First-principles data

We ran r2SCAN on rhombohedral SnCd<sub>3</sub>SSe<sub>3</sub> [R3m, No. 160] (external pressure of 0.5 GPa) and found that its a-axis length is 4.030 Å, its c-axis length is 39.46 Å, its theoretical density is 6.506 g/cc, its mean NN distance is 2.824 Å, its shortest bond length from S to its first coordination sphere is 2.761 Å and its maximum first-shell S–neighbour separation r<sub>max</sub> is 2.780 Å. Experiment gives In (A6, I4/mmm) a density of 7.31 g/cm³ (298 K). When rhombohedral In [R-3m, No. 166] is calculated with PBEsol, the a-axis length is 3.311 Å, the c-axis length is 24.27 Å, the theoretical density is 7.448 g/cc and the mean NN distance is 3.301 Å. When tetragonal ordered InP<sub>0.2</sub>As<sub>0.8</sub> [I-4m2, No. 119] (biaxial ε<sub>∥</sub> = -1.2%, (001) plane) is calculated with r2SCAN, the a-axis length is 4.243 Å, the c-axis length is 30.68 Å, the theoretical density is 5.441 g/cc, the mean NN distance is 2.612 Å, the shortest bond length from In to its first coordination sphere is 2.573 Å and the maximum first-shell In–neighbour separation r<sub>max</sub> is 2.630 Å. We ran r2SCAN on monoclinic ordered Ga<sub>0.75</sub>Al<sub>0.25</sub>P<sub>0.25</sub>Sb<sub>0.75</sub> [Cm, No. 8] (biaxial ε<sub>∥</sub> = -2%, (010) plane) and found that its a-axis length is 13.71 Å, its length of lattice vector b is 4.278 Å, its c-axis length is 7.168 Å, its theoretical density is 5.074 g/cc, its mean NN distance is 2.486 Å and its shortest bond length from Ga to its first coordination sphere is 2.343 Å. When triclinic CaMgTl<sub>2</sub>BrCl<sub>5</sub> [P1, No. 1] (external pressure of 2 GPa) is calculated with PBEsol, the a-axis length is 6.887 Å, the length of lattice vector b is 6.887 Å, the c-axis length is 7.208 Å, the theoretical density is 4.812 g/cc, the mean NN distance is 2.626 Å and the shortest bond length from Ca to its first coordination sphere is 2.627 Å. When monoclinic Ti<sub>2</sub>N<sub>2</sub>O [C2/m, No. 12] is calculated with HSE06, the a-axis length is 9.605 Å, the length of lattice vector b is 3.986 Å, the c-axis length is 6.147 Å, the theoretical density is 4.306 g/cc, the mean NN distance is 1.929 Å and the β (conventional cell) is 113.7 degrees. When In2AlAsSb2 [I-4m2] is calculated with r2SCAN, the a-axis length is 4.438 Å, the c-axis length is 18.87 Å, the theoretical density is 5.138 g/cc and the mean NN distance is 2.678 Å. We ran r2SCAN on tetragonal Cr<sub>2</sub>Pd [P4/nmm, No. 129] (external pressure of 2 GPa) and found that its a-axis length is 2.823 Å, its c-axis length is 9.438 Å, its theoretical density is 9.289 g/cc, its mean NN distance is 2.452 Å and its ⟨d⟩ from the Cr site to its 8 NNs is 2.463 Å. When Ta2WO8 [Cm] (+0.75% biaxial strain in the (001) plane) is calculated with PBEsol, the a-axis length is 20.78 Å, the length of lattice vector b is 3.825 Å, the c-axis length is 3.864 Å, the theoretical density is 7.286 g/cc, the mean NN distance is 1.903 Å and the strain along the (001) plane normal is -0.300 %. When Sr2Sb2O2S3 [C2/m] is calculated with r2SCAN, the a-axis length is 13.00 Å, the length of lattice vector b is 3.905 Å, the c-axis length is 9.479 Å, the theoretical density is 4.585 g/cc, the mean NN distance is 2.326 Å and the β (conventional cell) is 124.6 degrees. When tetragonal SrNbNO<sub>2</sub> [P4mm, No. 99] is calculated with r2SCAN, the a-axis length is 3.934 Å, the c-axis length is 4.535 Å, the theoretical density is 5.359 g/cc, the mean NN distance is 2.050 Å and the average distance d<sub>avg</sub> from Sr to the 8 nearest atoms is 2.731 Å. We ran r2SCAN on trigonal GeSi<sub>2</sub> [P3m1, No. 156] (+2.4% uniaxial strain parallel to [0001]) and found that its a-axis length is 3.882 Å, its c-axis length is 9.765 Å, its theoretical density is 3.357 g/cc, its mean NN distance is 2.389 Å, its shortest bond length from Si to its first coordination sphere is 2.380 Å and its maximum first-shell Si–neighbour separation r<sub>max</sub> is 2.444 Å. We ran r2SCAN on rhombohedral CaZn<sub>3</sub>SeTe<sub>3</sub> [R3m, No. 160] (biaxial ε<sub>∥</sub> = +0.8%, (0001) plane) and found that its a-axis length is 4.418 Å, its c-axis length is 43.47 Å, its theoretical density is 4.733 g/cc, its mean NN distance is 2.625 Å, its shortest bond length from Zn to its first coordination sphere is 2.466 Å and its maximum first-shell Zn–neighbour separation r<sub>max</sub> is 2.695 Å. Measurements on Ge2N2O (Cmc21) find a = 9.312, b = 5.755, c = 5.105 Å (time-of-flight neutron diffraction, on the paper's own axes). When orthorhombic Ge<sub>2</sub>N<sub>2</sub>O [Cmc2<sub>1</sub>, No. 36] (biaxial ε<sub>∥</sub> = -0.8%, (001) plane) is calculated with r2SCAN, the a-axis length is 9.255 Å, the length of lattice vector b is 5.728 Å, the c-axis length is 5.131 Å, the theoretical density is 4.621 g/cc, the mean NN distance is 1.782 Å and the shortest bond length from Ge to its first coordination sphere is 1.755 Å. We ran r2SCAN on Ti4CuZn [P4/mmm] and found that its a-axis length is 2.952 Å, its c-axis length is 10.77 Å, its theoretical density is 5.671 g/cc, its mean NN distance is 2.723 Å and its average distance d<sub>avg</sub> from Cu to the 12 nearest atoms is 2.779 Å. When hexagonal FrCdCl<sub>3</sub> [P6<sub>3</sub>/mmc, No. 194] is calculated with r2SCAN, the a-axis length is 7.487 Å, the c-axis length is 6.508 Å, the theoretical density is 4.644 g/cc and the mean NN distance is 2.864 Å. We ran HSE06+D3 on triclinic NBrCl [P-1, No. 2] (biaxial ε<sub>∥</sub> = +2.4%, (100) plane) and found that its a-axis length is 4.095 Å, its length of lattice vector b is 6.815 Å, its c-axis length is 7.345 Å, its theoretical density is 2.334 g/cc, its mean NN distance is 1.949 Å and its shortest bond length from Cl to its first coordination sphere is 2.372 Å. We ran HSE06 on CsLiGeF6 [P312] (+3% biaxial strain in the (0001) plane) and found that its a-axis length is 5.387 Å, its c-axis length is 6.390 Å, its theoretical density is 3.376 g/cc, its mean NN distance is 1.978 Å, its shortest bond length from F to its first coordination sphere is 1.809 Å and its maximum first-shell F–neighbour separation r<sub>max</sub> is 1.809 Å. When trigonal Sn<sub>6</sub>SiC [P3m1, No. 156] (biaxial ε<sub>∥</sub> = -0.75%, (0001) plane) is calculated with r2SCAN, the a-axis length is 4.247 Å, the c-axis length is 14.34 Å, the theoretical density is 5.576 g/cc, the mean NN distance is 2.518 Å, the shortest bond length from C to its first coordination sphere is 2.188 Å and the maximum first-shell C–neighbour separation r<sub>max</sub> is 2.188 Å. We ran r2SCAN on Nb4CuAl [I422] and found that its a-axis length is 6.285 Å, its c-axis length is 5.073 Å, its theoretical density is 7.660 g/cc, its mean NN distance is 2.643 Å and its average distance d<sub>avg</sub> from Al to the 10 nearest atoms is 2.664 Å. When trigonal ordered Ge<sub>0.75</sub>Si<sub>0.25</sub> [P-3m1, No. 164] is calculated with r2SCAN, the a-axis length is 3.959 Å, the c-axis length is 12.98 Å, the theoretical density is 4.634 g/cc and the mean NN distance is 2.408 Å. When orthorhombic Cu<sub>2</sub>ZnSiS<sub>2</sub>Te<sub>2</sub> [Fmm2, No. 42] is calculated with HSE06, the a-axis length is 7.859 Å, the length of lattice vector b is 8.108 Å, the c-axis length is 11.25 Å, the theoretical density is 5.002 g/cc, the mean NN distance is 2.335 Å and the average distance d<sub>avg</sub> from S to the 4 nearest atoms is 2.333 Å. In the lab, unstrained Fe3Al (BiF3 type (D03), Fm-3m) shows a = 5.792 Å. In the lab, unstrained Fe3Al (DO3, Fm-3m) shows a density of 6720 kg/m³ (nominal Fe3Al, alloy listed with about 2.5 wt% Cr and 1 wt% Nb). We ran r2SCAN on D03-ordered Fe<sub>3</sub>Al (biaxial ε<sub>∥</sub> = +2.4%, (111) plane) and found that its a-axis length is 5.852 Å, its theoretical density is 6.454 g/cc, its mean NN distance is 2.464 Å, its shortest bond length from Fe to its first coordination sphere is 2.460 Å, its maximum first-shell Fe–neighbour separation r<sub>max</sub> is 2.558 Å and its strain along the (111) plane normal is -1.556 %. When AsTe [I4/mmm] is calculated with PBEsol, the a-axis length is 5.869 Å, the c-axis length is 6.145 Å, the theoretical density is 6.356 g/cc and the mean NN distance is 2.718 Å.